DFT results

## 1T-PtS2 [P-3m1]
PET-OMat-S+D3(BJ) (machine-learned potential) results
remark: doubtful: it relaxed to a cell whose proportions differ from the given one's by over 8%
volume: 17 Å³ per atom
experiment: volume 18.26 Å³/atom (diffraction)

## PbMn2Cl6 [P-31m], -1% uniaxial strain parallel to [0001]
PBEsol results
volume: 25 Å³ per atom

## CuTa4W5 [P4/mmm]
PBEsol results
volume: 16 Å³ per atom

## Ga2B2N3Sb [R3m]
r2SCAN results
volume: 12 Å³ per atom

## Mn8Co10NiPd [I4/mmm], external pressure of 7.5 GPa
MACE-MPA-0 (machine-learned potential) results
volume: 11 Å³ per atom

## Ge3Si3N8 [R3]
PBEsol results
volume: 11 Å³ per atom

## SrMoO3 [Imma], +1.6% biaxial strain in the (001) plane
PBEsol results
volume: 13 Å³ per atom

## HPC-Bi2O3
PET-OMAD-S (machine-learned potential) results
volume: 15 Å³ per atom
experiment: Bi2O3 (P-421c): volume 16.91 Å³/atom (diffraction)